Calculated properties

Pt3Al [P4/mbm]; r2SCAN+rVV10; mean density of states in a window of roughly ±0.4 eV centred on EF: 0.508 states/eV per atom
BaPdSb2 [P21/m], neutral Pd vacancy, 32-atom cell; r2SCAN+SOC; mean density of states in a window of roughly ±0.4 eV centred on EF: 0.382 states/eV per atom
Al4Ta2Zr [I4/mmm], neutral Al on the Zr site (Al_Zr), 28-site supercell; OFR2; mean density of states in a window of roughly ±0.4 eV centred on EF: 0.439 states/eV per atom
TaTi3Mo2Pt2 [I4mm]; PBEsol; mean density of states in a window of roughly ±0.4 eV centred on EF: 0.681 states/eV per atom; Hill-averaged shear modulus GH: 61.45 GPa; Young's modulus E in the Hill approximation: 168.2 GPa; max. Γ phonon freq. (computed cell): 303.7 cm^-1; Ti2MoPt–Ta2MoPt mixing energy (P4/mmm endmembers as reference): -15.72 meV atom⁻¹; Poisson's ratio (Hill): 0.369
In6Zr [Fm-3m], neutral In on the Zr site (In_Zr), 28-site supercell; LDA; mean density of states in a window of roughly ±0.4 eV centred on EF: 0.484 states/eV per atom
Cu9Ag [Cmmm]; r2SCAN; mean density of states in a window of roughly ±0.4 eV centred on EF: 0.270 states/eV per atom
Rh3Ti [Pm-3m], Zr substitutional on Ti (Zr_Ti), 25% Zr doping; mBEEF; mean density of states in a window of roughly ±0.4 eV centred on EF: 0.805 states/eV per atom
Zn2BaSb2 [I4/mmm]; HISS; mean density of states in a window of roughly ±0.4 eV centred on EF: 0.066 states/eV per atom
Ga3Y10Sb3 [P-62m], neutral interstitial Ga (Ga_i), 32-site supercell; vdW-DF2; mean density of states in a window of roughly ±0.4 eV centred on EF: 0.854 states/eV per atom
Mn3N2 [I4/mmm]; PBEsol; mean density of states in a window of roughly ±0.4 eV centred on EF: 0.640 states/eV per atom; highest spin moment of any atom: 2.447 Bohr magnetons; vs measured: ordered moment 3.4 μB (for Mn, 11 K, neutron powder diffraction)
Al8Fe5 [I-43m]; LDA; mean density of states in a window of roughly ±0.4 eV centred on EF: 0.613 states/eV per atom; spin polarization P close to the Fermi level: -47.83 %; highest spin moment of any atom: 1.649 Bohr magnetons
La3Y12Sc [P4/mmm], neutral Sc-on-La antisite (site 2 of 2), 32-atom cell; LDA; mean density of states in a window of roughly ±0.4 eV centred on EF: 1.674 states/eV per atom